Calculated properties

EuO in Fm-3m was studied in optB86b-vdW, where its calculated energy gap equals 0.00 eV. In the lab, EuO (Fm-3m) shows a band gap of 0.95 eV (extrapolated to 0 K, by optical absorption).

defect chalcopyrite CdIn2Te4 in I-4 was studied in B3LYP, where its calculated energy gap equals 1.79 eV. When it is measured, the band gap is 1.27 eV (optical absorption).

NaSc(SeO₃)₂ in Pnma (single point on the r2SCAN geometry) was studied in G0W0@r2SCAN, plus r2SCAN's shift by spin-orbit coupling, where its calculated energy gap equals 6.62 eV. Experiment gives it an optical gap of 5.5 eV (298 K, UV-vis diffuse reflectance).

NaCl-type CsF was studied in PBEsol, where its calculated energy gap equals 5.38 eV. Experiment gives it a band gap of 9.9 eV.

rock-salt AgCl in Fm-3m was studied in BLYP, where its calculated energy gap equals 0.99 eV. When it is measured, the band gap is 3.2 eV (indirect).

Within r2SCAN+D4, Ba₃Tb₂P₄S₁₆ in Pbcn (remark: 4f levels left out) is found to have a calculated energy gap of 2.71 eV.

Within G0W0@HSE06, beta-Ga₂O₃ (single point on the r2SCAN geometry) is found to have a calculated energy gap of 5.41 eV. Experimentally, it has a band gap of 4.9 eV (monoclinic).

orthorhombic Ag₂CrO₄ (single point on the r2SCAN geometry) was studied in B3LYP, where its calculated energy gap equals 2.80 eV. Experiment gives it a band gap of 1.8 eV.